First-principles data

- Hf4IrZn3 [Pmmm]: HSE06 (remark: without LO-TO splitting) highest zone-center phonon 211 cm⁻¹
- gamma-C2S [Pnma]: MACE-MPA-0 (machine-learned potential) volume 14.2 Å³ per atom; vs experiment: volume = 14.02 Å³/atom (diffraction)